First-principles data

Task: estimate the r2SCAN result for Y3Fe7Os2 (R-3m).
Answer: E_form -0.02 eV per atom

Task: estimate the r2SCAN result for Al2MgS4 (Pmn21).
Answer: E_form -1.38 eV per atom

Q: What does r2SCAN+rVV10 give for BNO4 (P21)?
A: The volumetric mass density is 1.97 g/cc, the energy above the lowest-energy combination of other phases is 40 meV/atom and the cohesion energy is 4.91 eV per atom.

Task: estimate the r2SCAN result for B9BeNb4V12(1 1 2) (P4/mcc).
Answer: work function Φ 4.03 eV

Q: What does r2SCAN+rVV10 give for OP (Cmce)?
A: The mean atomic volume is 16.2 Å3/atom.

Q: What does r2SCAN give for Mg3Cd2O5 (R-3m)?
A: The volumetric mass density is 5.81 g/cc, the energy above the lowest-energy combination of other phases is 57 meV/atom and the cohesion energy is 4.38 eV per atom.

Task: estimate the r2SCAN result for HfSbTc(1 1 1) (F-43m).
Answer: surface energy σ 1.21 J/m^2

Task: estimate the PBEsol result for As4Ba2CdFe3 (P4/nmm).
Answer: shear modulus μ 44 GPa and E-modulus 110 GPa

Q: What does r2SCAN give for MoH2F8 (P1)?
A: The theoretical energy band gap is 4.02 eV.

Task: estimate the r2SCAN result for C15 Fe2Ti.
Answer: maximum local magnetic moment 2.49 μ_B, Js 0.99 T and absolute value of the spin polarization at EF 6 %
In the lab, Fe2Ti (P63/mmc) shows an ordered moment of 1.4 μB (for Fe, the largest, on the 6h site, at 4 K).

Q: What does r2SCAN+rVV10 give for Mg5P2Si (Cc)?
A: The E_form is -0.55 eV per atom.

Task: estimate the r2SCAN result for Si2BAs (Pna21).
Answer: theoretical energy band gap 0.57 eV

Task: estimate the r2SCAN+rVV10 result for BrGdI(11-28) (P63mc).
Answer: surface energy σ 0.47 J/m^2

Q: What does r2SCAN give for the (011) surface of Mg2TiNbO5N (P1)?
A: The surface energy σ is 1.37 J/m^2.

Task: estimate the r2SCAN result for CaCdSe2 (Pnma).
Answer: E_form -1.41 eV per atom

Task: estimate the r2SCAN+rVV10 result for MoSe6V2 (P-3m1).
Answer: volumetric mass density 6.03 g/cc, energy above the lowest-energy combination of other phases 4 meV/atom and cohesion energy 4.38 eV per atom